orthorhombic GaPtEu (space group No. 62) was studied in PBE, where its average volume per atom equals 21 Å^3/atom.
tetragonal Si (space group No. 140) was studied in r2SCAN, where its average volume per atom equals 23 Å^3/atom. In the lab, Si (Fd-3m) shows a volume of 20.02 Å³/atom (diffraction).
Within r2SCAN+rVV10, trigonal CuLu₂K₂O₅ (space group No. 164) is found to have an average volume per atom of 14 Å^3/atom.
PaNi2BC2 (space group I4mm) was studied in r2SCAN, where its average volume per atom equals 11 Å^3/atom.
Na3As-type Rb₃As (space group No. 194) (spin-unpolarized) was studied in PBE, where its average volume per atom equals 45 Å^3/atom.
Within r2SCAN, hexagonal ScAuO₂ (space group No. 194) is found to have an average volume per atom of 14 Å^3/atom.
Within r2SCAN, orthorhombic RhHfAs (space group No. 62) is found to have an average volume per atom of 16 Å^3/atom.
Within PBE, trigonal Ga₂Co₂Mn (space group No. 164) is found to have an average volume per atom of 14 Å^3/atom.